Al3NPAs (space group P3m1), -0.8% biaxial strain in the (0001) plane by LDA -> elastic strain energy 1.334 meV per atom, average in-plane stress (tensile positive) -1.565 GPa
GaAlO3 (space group R3c, no. 161), uniaxial [0001] strain of +1% by PBEsol -> cell length a 4.883 Å, unit-cell edge length c 13.34 Å, density ρ 5.234 g cm⁻³, mean nearest-neighbour distance 1.889 Å, min. O–1NN distance 1.881 Å, largest O–ligand distance in the first coordination shell 2.095 Å
Sn2Ge5Si5 (space group P3m1) by GFN1-xTB (tight binding) -> C44 27.55 GPa
SbTiO3 (space group Pm-3m, no. 221), at 4 gigapascals by PBEsol -> mean atomic volume 11.6 Å³/atom
ordered Sn0.5625Si0.4375 (space group Cm, no. 8), under biaxial strain of +2.4% in the (001) plane by r²SCAN -> mean atomic volume 28.9 Å³/atom
ZrHf2S6 (space group P-3m1, no. 164), uniaxial [1-100] strain of +0.75% by HSE06@PBE -> calculated energy band gap 1.70 eV
ordered Mg0.5Zn0.5O (space group Cm, no. 8), Cm ordering, 44% unlike pairs by rigid-ion Morse (force field) -> mean atomic volume 11.8 Å³/atom
Al2GaPAs2 (space group P3m1, no. 156) by HSEsol -> calculated energy band gap 1.89 eV
zinc-blende CdS (space group F-43m), at 3 GPa by PBE0 -> calculated smallest valence-to-conduction band gap at the same k-point 2.699 eV; vs lab value: CdS (sphalerite, F-43m) at ambient pressure: band gap = 2.42 eV (298 K)
Re2AuNaO8 (space group I-4, no. 82), at 6 gigapascals by PBEsol -> electron effective mass m* 0.74 m_e
CrMo2VN4 (space group P-6m2, no. 187), shear strain of +5.4% between the [11-20] and [0001] directions by LDA -> calculated energy band gap 0.00 eV
Ga3PAs2 (space group Cm, no. 8) by PBEsol -> calculated energy band gap 0.77 eV
kappa-phase CoW4Hf9 by PBE -> cell length a 8.695 Å, unit-cell edge length c 8.454 Å
InB3N4 (space group P3m1) by PET-MAD-S 1.6 (machine-learned potential) -> C44 120.8 GPa, isotropic Poisson ratio (VRH) 0.263, longitudinal acoustic velocity (polycrystalline average) 9.076 km/s, polycrystalline shear wave velocity 5.149 km/s, Debye temperature from elastic constants 853.9 K
ordered ZrS1.5Se0.5, freestanding sheet by PBE -> valence band maximum below the vacuum level 5.93 eV
ordered Ga0.5Al0.5Sb (space group R3m, no. 160), uniaxial strain ∥ [0001]: -2.25%, transverse dimensions constant by PBEsol -> lowest zone-center optical phonon frequency (negative if imaginary) 40.00 1/cm
In4Te3S (space group Cmmm), +1.6% biaxial strain in the (001) plane by HSE06@PBE -> calculated smallest valence-to-conduction band gap at the same k-point 0.650 eV
Ni2Fe3 (space group P4/mmm, no. 123) by PBE -> net spin moment 1.79 μ_B/atom; vs lab value: Fe0.6Ni0.4 (alloy, Fm-3m): saturation moment per atom = 1.673 μB (5 K, SQUID magnetometry)
SrAl2HfO6 (space group R32) by PBE -> density ρ 6.595 g cm⁻³, mean nearest-neighbour distance 1.972 Å, cell length a 5.302 Å, unit-cell edge length c 12.91 Å, Hf-site bond length averaged over the 3 nearest neighbours 2.054 Å
ZB InAs, under biaxial strain of +0.75% in the (110) plane by GFN1-xTB (tight binding) -> lowest zone-center optical phonon frequency (negative if imaginary) 224.5 1/cm
MnFeNi (space group P3m1) by SevenNet-0 (machine-learned potential) -> E_f 0.00 eV/atom
TaNbO5 (space group P1), P1 order with 33% unlike pairs by SevenNet-l3i5 (machine-learned potential) (remark: doubtful: the cells may differ in a second way, such as a distortion that only some of them made, so their differences needn't come from the stated change) -> mean atomic volume 14.4 Å³/atom
FeEu3O (space group Pm-3m, no. 221), under biaxial strain of -1% in the (110) plane by PBE (remark: doubtful) -> density of electronic states g(E) within roughly 0.2 eV on either side of the Fermi level 2.235 states/eV per atom, spin polarization ratio near the Fermi energy 38.84 %
C (space group Fd-3m, no. 227), shear strain of +5.4% between the [110] and [001] directions by GW (G₀W₀@PBE) -> calculated smallest valence-to-conduction band gap at the same k-point 6.390 eV; vs lab value: unstrained C (diamond, Fd-3m): smallest direct gap = 7.3 eV (298 K)
PtPdAu2 (space group P2/m), +0.75% uniaxial strain along [100] by PBEsol -> mean atomic volume 15.8 Å³/atom
cubic perovskite CaCsCl3 (space group Pm-3m, no. 221) by LDA -> lowest zone-center optical phonon frequency (negative if imaginary) 49.98 1/cm
Mn3Pd3AsP2 (space group P-6) by LDA -> calculated energy band gap 0.00 eV
CSi2 (space group I-4m2, no. 119) by MACE-MPA-0 (machine-learned potential) -> modulus of rigidity (Hill average) 72.09 GPa, Hill Young's modulus EH 185.1 GPa, C11 243.7 GPa, C12 60.80 GPa, C13 111.9 GPa, C33 233.4 GPa
ordered Ba0.5Sr0.5O (space group R-3m, no. 166) by PBEsol -> mean atomic volume 18.9 Å³/atom
rutile NbO2, at 4 gigapascals by PBEsol -> cell length a 4.902 Å, unit-cell edge length c 2.867 Å, density ρ 6.021 g cm⁻³, mean nearest-neighbour distance 1.999 Å, Nb-site bond length averaged over the 6 nearest neighbours 2.034 Å; vs lab value: NbO2 (C4 (rutile type), P42/mnm) at ambient pressure: a = 4.82, c = 2.98 Å; NbO2 (rutile type, P42/mnm) at ambient pressure: density = 5.9 g/cm³
FeMnCaP2 (space group I-4m2, no. 119), at the lattice parameters of CaMnFeAs2 by PBE -> density of electronic states g(E) within roughly 0.2 eV on either side of the Fermi level 0.858 states/eV per atom, spin polarization ratio near the Fermi energy -47.69 %, maximum spin magnetic moment on a single atom 1.034 μB
Mg2CdZnO4 (space group P3m1), P3m1 order with 10% unlike pairs by PBEsol -> mean atomic volume 12.9 Å³/atom